{"formula": "orthorhombic Cu3FeHf4", "sg": "Pmmm", "xc": "DFT-r2SCAN", "remark": "doubtful: a missing or small moment may come from starting with too little spin, or none", "density of states within about 0.2 eV of the Fermi level [states/eV per atom]": 0.906}
{"formula": "InAl3AsSb3", "sg": "R3m", "case": "on the lattice of InAl3PSb3", "xc": "DFT-r2SCAN", "theoretical smallest direct gap [eV]": 0.834}
{"formula": "tetragonal In2Cu2NiPdZr2", "sg": "P-4m2", "xc": "WC", "density of states within about 0.2 eV of the Fermi level [states/eV per atom]": 0.429}
{"formula": "orthorhombic Si4CSn3", "sg": "Pmm2", "xc": "SCAN", "density of states within about 0.2 eV of the Fermi level [states/eV per atom]": 0.118}
{"formula": "tetragonal In5Cu", "sg": "P4/mmm", "xc": "DFT-PBEsol", "theoretical band gap [eV]": 0.00}
{"formula": "orthorhombic Al8AgNi6Ir", "sg": "Cmmm", "xc": "PET-OMat-S (machine-learned potential)", "bulk modulus [GPa]": 156}
{"formula": "tetragonal Mn2VSi", "sg": "P4/mmm", "case": "+3% (001) biaxial strain", "xc": "DFT-PBEsol", "net moment [μB/atom]": 0.22}
{"formula": "V2MoO8", "sg": "Cmm2", "case": "+0.75% uniaxial strain along [100]", "xc": "DFT-HSE06", "theoretical smallest direct gap [eV]": 2.529}
{"formula": "CClP", "sg": "I4mm", "case": "at 1.5 GPa", "xc": "r2SCAN+D3(BJ)", "remark": "doubtful", "hole mass (harmonic mean over directions) [m_e]": 0.989}
{"formula": "monoclinic V4ZrHf", "sg": "Cm", "xc": "DFT-r2SCAN", "density [g/cm³]": 7.990, "mean distance to the nearest neighbour [Å]": 2.585, "lattice constant a [Å]": 10.38, "lattice constant b [Å]": 10.41, "lattice constant c [Å]": 8.659, "β of the conventional cell [°]": 122.8}
{"formula": "Gd2Pt5Si2", "sg": "P4/mmm", "xc": "DFT-PBEsol", "transverse speed of sound in a polycrystal [km/s]": 1.996, "elastic Debye temperature [K]": 259.7}
{"formula": "trigonal TaHf3P4", "sg": "P3m1", "xc": "BEEF-vdW", "energy of formation [eV/atom]": -1.10}
{"formula": "TaTiP", "sg": "Pnma", "xc": "PET-OMat-S (machine-learned potential)", "shear modulus (Hill average) [GPa]": 111.7, "Young's modulus (Hill average) [GPa]": 279.3, "Poisson's ratio (Hill average)": 0.250, "longitudinal speed of sound in a polycrystal [km/s]": 5.906, "transverse speed of sound in a polycrystal [km/s]": 3.408, "elastic Debye temperature [K]": 457.2}
{"formula": "Zr2Ir2GaAl", "sg": "P-6m2", "xc": "PET-OMAD-S (machine-learned potential)", "shear modulus (Hill average) [GPa]": 26.01, "Young's modulus (Hill average) [GPa]": 73.62, "elastic constant C11 [GPa]": 260.0, "elastic constant C12 [GPa]": 181.7, "elastic constant C13 [GPa]": 126.6, "elastic constant C33 [GPa]": 122.2}
{"formula": "orthorhombic CoZnO2", "sg": "Pmmm", "xc": "DFT-PBEsol", "bulk modulus [GPa]": 198}
{"formula": "orthorhombic PdO2F", "sg": "C2221", "case": "-3% (010) biaxial strain", "xc": "DFT-PBEsol", "theoretical band gap [eV]": 0.00}
{"formula": "rhombohedral Zn3Mg4Se5Te2", "sg": "R3m", "xc": "DFT-PBEsol", "volume [Å³/atom]": 20.8}
{"formula": "tetragonal Cu2Ag2Co", "sg": "I4/mmm", "case": "+1% (001) biaxial strain", "xc": "DFT-PBEsol", "density of states within about 0.2 eV of the Fermi level [states/eV per atom]": 0.752, "spin polarisation near the Fermi level [%]": -60.60, "largest spin moment on one atom [μB]": 1.456, "orbital moment of the most magnetic element [μB]": 0.107, "energy relative to the unstrained cell [meV/atom]": 0.635, "mean in-plane stress, positive in tension [GPa]": 0.708}
{"formula": "rhombohedral Cd4SnSe4Te", "sg": "R3m", "case": "(0001) plane strained biaxially by +2.4%, remaining dimensions unchanged", "xc": "DFT-r2SCAN", "density of states within about 0.2 eV of the Fermi level [states/eV per atom]": 0.126, "energy relative to the unstrained cell [meV/atom]": 11.04, "mean in-plane stress, positive in tension [GPa]": 3.075}
{"formula": "tetragonal Cu4Cd3Rh", "sg": "I4/mmm", "xc": "DFT (LDA)", "volume [Å³/atom]": 14.0}
{"formula": "orthorhombic TiSe", "sg": "Pnma", "xc": "PBEsol+DMFT", "largest lasting moment of a d shell in the paramagnet [μB]": 0.245, "largest instantaneous moment of a d shell [μB]": 1.636, "mass enhancement of the quasiparticles": 1.348}
{"formula": "hexagonal GaNiTa", "sg": "P-62m", "case": "+2% (0001) biaxial strain", "xc": "DFT (LDA)", "density of states within about 0.2 eV of the Fermi level [states/eV per atom]": 0.546}
{"formula": "face-centered cubic Ar", "xc": "HISS", "theoretical band gap [eV]": 11.04, "measured": "band gap 14.2 eV (exciton series limit in absorption and reflection)"}
{"formula": "rhombohedral CdLiSeH", "sg": "R-3m", "xc": "r2SCAN+rVV10", "remark": "doubtful: it includes the strain energy of another functional's geometry", "energy of formation [eV/atom]": -0.54}
{"formula": "Ca2RhPt3", "sg": "R-3m", "xc": "DFT (LDA)", "volume [Å³/atom]": 17.5}
{"formula": "triclinic CuS2C2O6Cl6", "sg": "P-1", "xc": "rev-vdW-DF2", "volume [Å³/atom]": 16.4}
{"formula": "tetragonal InPt3", "sg": "I4/mmm", "xc": "rev-vdW-DF2", "volume [Å³/atom]": 16.6, "measured": "InPt3 (Pm-3m): volume 15.86 Å³/atom (diffraction)"}
{"formula": "tetragonal In4C2SSe", "sg": "I-4", "xc": "M06-SX", "mean electron mass [m_e]": 0.10}
{"formula": "rhombohedral NbAu3S3Se", "sg": "R3m", "case": "lattice fixed to that of Ag3NbS3Se", "xc": "DFT-r2SCAN", "hole mass (harmonic mean over directions) [m_e]": 0.616, "shear modulus (Hill average) [GPa]": 17.55, "Young's modulus (Hill average) [GPa]": 43.39, "elastic constant C11 [GPa]": 50.05, "elastic constant C12 [GPa]": 14.75}
{"formula": "monoclinic SnIn2GeO7", "sg": "Cm", "xc": "mBJ", "mean electron mass [m_e]": 0.35}
{"formula": "orthorhombic Co5Pd3", "sg": "Pmm2", "xc": "MACE-MPA-0 (machine-learned potential)", "energy of formation [eV/atom]": 0.07}
{"formula": "orthorhombic GaLaCaGe", "sg": "Amm2", "xc": "DFT-HSE06", "density of states within about 0.2 eV of the Fermi level [states/eV per atom]": 0.329, "mean Fermi velocity [10⁵ m/s]": 4.184, "shear modulus (Hill average) [GPa]": 37.48, "Young's modulus (Hill average) [GPa]": 91.45, "Poisson's ratio (Hill average)": 0.220, "longitudinal speed of sound in a polycrystal [km/s]": 4.567}